DFT results

According to rVV10, TiPtS4 (P-3m1) (on the lattice of TiPtSe4) (remark: without LO-TO splitting) has a highest Γ-point phonon frequency of 301 cm-1.
At the r²SCAN+rVV10 level, CaBi2O4 (R-3m) (remark: without LO-TO splitting) shows a highest Γ-point phonon frequency of 699 cm-1.
At the DFT-PBEsol level, Zn2GaAl2 (I4/mmm) (remark: without LO-TO splitting) shows a highest Γ-point phonon frequency of 325 cm-1.
At the hybrid DFT (HSE06) level, LaNi4Cu (F-43m) (remark: without LO-TO splitting) shows a highest Γ-point phonon frequency of 295 cm-1.
According to DFT (r2SCAN), Cd3 Mg1 Se1 Te3 (Pm, no. 6) (remark: without LO-TO splitting) has a highest Γ-point phonon frequency of 267 cm-1.
At the vdW-DF-cx level, Br4 Ca1 Cs2 I2 Sr1 (I4/mmm, no. 139) (remark: without LO-TO splitting) shows a highest Γ-point phonon frequency of 225 cm-1.
According to PET-OMat-S+D3(BJ) (machine-learned potential), Ge1 S4 Sr1 Zn1 (I-4, no. 82) (remark: without LO-TO splitting) has a highest Γ-point phonon frequency of 389 cm-1.
According to PET-OMAD-S (machine-learned potential), Ag2 Be1 Ge1 S4 (I-42m, no. 121) (in the BeAg2SnS4 lattice) (remark: without LO-TO splitting) has a highest Γ-point phonon frequency of 491 cm-1.
According to DFT (r2SCAN), Ga1 O6 Sr2 Ta1 (I4/m, no. 87) (remark: without LO-TO splitting) has a highest Γ-point phonon frequency of 855 cm-1.
At the DFT (r2SCAN) level, Ba1 H1 I1 O1 (P63mc, no. 186) (at a pressure of 1.5 GPa) (remark: without LO-TO splitting) shows a highest Γ-point phonon frequency of 3727 cm-1.
According to DFT (r2SCAN), Co1 Ni1 Pt2 (P2/m, no. 10) (remark: without LO-TO splitting) has a highest Γ-point phonon frequency of 251 cm-1.
According to DFT-PBEsol, TiPtPd2 (P4/mmm) (remark: without LO-TO splitting) has a highest Γ-point phonon frequency of 216 cm-1.
According to hybrid DFT (HSE06), Ge1 N2 Sn1 (P63/mmc, no. 194) (remark: without LO-TO splitting) has a highest Γ-point phonon frequency of 784 cm-1.
At the SevenNet-0 (machine-learned potential) level, Ag6 S6 Te1 (R-3m, no. 166) (remark: without LO-TO splitting) shows a highest Γ-point phonon frequency of 297 cm-1.
According to DFT (r2SCAN), Hg4 S4 Se1 Zn1 (R3m, no. 160) (remark: without LO-TO splitting) has a highest Γ-point phonon frequency of 312 cm-1.
According to DFT-PBEsol, Fe2AlGa3O8 (R-3m) (remark: not the ground state; without LO-TO splitting) has a highest Γ-point phonon frequency of 671 cm-1.
At the DFT-PBEsol level, Ca2 La1 O6 Ta1 (C2/m, no. 12) (shear strain of +2.25% between the [100] and [010] directions) (remark: without LO-TO splitting) shows a highest Γ-point phonon frequency of 763 cm-1.
At the DFT-PBEsol level, Al2 Pt2 Rh1 Ru1 (P-4m2, no. 115) (remark: without LO-TO splitting) shows a highest Γ-point phonon frequency of 387 cm-1.
According to DFT (r2SCAN), Ca2 Hg1 S4 Zn1 (R3m, no. 160) (remark: without LO-TO splitting) has a highest Γ-point phonon frequency of 347 cm-1.
At the MACE-MPA-0 (machine-learned potential) level, C1 Ge3 Pb4 (P-4m2, no. 115) ((001) in-plane biaxial strain of +1.5%) (remark: without LO-TO splitting) shows a highest Γ-point phonon frequency of 335 cm-1.
According to hybrid DFT (HSE06), Hf3TiIr4 (Imm2) (remark: without LO-TO splitting) has a highest Γ-point phonon frequency of 254 cm-1.
According to DFT-PBEsol, Pt3 Zn5 (Cmmm, no. 65) (remark: without LO-TO splitting) has a highest Γ-point phonon frequency of 235 cm-1.
According to DFT (r2SCAN), stannite-type Cu2CdSnTe4 (+2.25% [100] uniaxial strain) (remark: without LO-TO splitting) has a highest Γ-point phonon frequency of 185 cm-1. In the lab, unstrained Cu2CdSnTe4 (I-42m) shows a highest zone-centre phonon of 196 cm⁻¹ (powder, Raman).
According to DFT-PBEsol, C7 Si6 Sn1 (R3m, no. 160) (remark: without LO-TO splitting) has a highest Γ-point phonon frequency of 938 cm-1.
According to SevenNet-l3i5 (machine-learned potential), In1 Mg1 Ni1 Pd1 (F-43m, no. 216) (remark: without LO-TO splitting) has a highest Γ-point phonon frequency of 227 cm-1.
At the DFT (r2SCAN) level, InBNP (P3m1) (at 5 GPa) (remark: without LO-TO splitting) shows a highest Γ-point phonon frequency of 945 cm-1.
According to rVV10, Cl1 Ga1 Te1 (P21/m, no. 11) (remark: without LO-TO splitting) has a highest Γ-point phonon frequency of 361 cm-1.
According to hybrid DFT (HSE06), Au5 P1 Zr1 (P4/mmm, no. 123) (remark: without LO-TO splitting) has a highest Γ-point phonon frequency of 184 cm-1.
According to DFT (r2SCAN), C1 Ge1 Si1 Sn1 (Cc, no. 9) (at a pressure of 10 GPa) (remark: without LO-TO splitting) has a highest Γ-point phonon frequency of 819 cm-1.
According to DFT (r2SCAN), Mo5 Nb2 Ta1 (I4/mmm, no. 139) ((001) in-plane biaxial strain of -1%) (remark: without LO-TO splitting) has a highest Γ-point phonon frequency of 263 cm-1.
At the DFT-PBEsol level, Al8 As7 P1 (R3m, no. 160) (remark: without LO-TO splitting) shows a highest Γ-point phonon frequency of 438 cm-1.
According to DFT-PBEsol, At2 Cs1 Fr1 (P4/mmm, no. 123) ((001) in-plane biaxial strain of -0.8%) (remark: without LO-TO splitting) has a highest Γ-point phonon frequency of 56 cm-1.